Simulation summary

1. CoAg6Al (P4/mmm), +1.5% (001) biaxial strain: DFT-r2SCAN electronic density of states near the Fermi level (within about 0.4 eV) 0.330 states/eV per atom, maximum site-projected spin moment 1.991 μB
2. PtCo4Pd (P3m1): EAM (force field) compression modulus 203 GPa
3. Li2NiIn (F-43m): DFT-PBEsol ΔHf -0.21 eV per atom
4. Rh5Sn3 (Cmmm), -1.2% (001) biaxial strain: DFT-r2SCAN electronic density of states near the Fermi level (within about 0.2 eV) 0.547 states/eV per atom, strain energy 4.391 meV atom⁻¹, mean in-plane stress (negative in compression) -3.512 GPa
5. CdFeRh4Al2 (P4/mmm): PBEsol+DMFT calculated bandgap energy 0.00 eV
6. PdPt4 (C2/m), -1% uniaxial deformation along [010]: DFT-PBEsol mean atomic volume 14.9 Å³/atom
7. CaPt4Ag (F-43m): HISS calculated bandgap energy 0.00 eV
8. anti-Ruddlesden–Popper Ca4As2O (I4/mmm), -1.5% biaxial strain in the (100) plane: vdW-DF-cx calculated bandgap energy 1.19 eV
9. Ca2LaTaO6 (P21/c): DFT-PBEsol average electron effective mass 1.14 m₀
10. Pb4HgO5 (I4/m): DFT-PBEsol ΔHf -0.86 eV per atom
11. LaCuAg3Si2 (Amm2), -3% (001) biaxial strain: DFT-r2SCAN electronic density of states near the Fermi level (within about 0.2 eV) 0.312 states/eV per atom, mean in-plane stress (negative in compression) -4.017 GPa
12. GaInS2 (R-3m): DFT-r2SCAN compression modulus 59 GPa
13. YAlCu2O2Se2 (P4mm): DFT-HSE06 (remark: doubtful) calculated bandgap energy 0.35 eV
14. beta-Mg2P2O7 (C2/m): DFT-PBEsol mean atomic volume 10.7 Å³/atom [observed: volume 10.69 Å³/atom (diffraction)]
15. ScGe3O6H3 (R3m), at 1.5 GPa: BLYP harmonic average of the effective mass of holes over crystal directions 3.613 m₀
16. Hf2TiO5 (Cmc21): DFT-r2SCAN a-axis lattice constant 3.970 Å, lattice constant b 10.51 Å, cell length c 10.47 Å, density ρ 7.370 g/cm³, mean distance to the closest neighbouring atom 2.051 Å, min. Hf–1NN distance 2.006 Å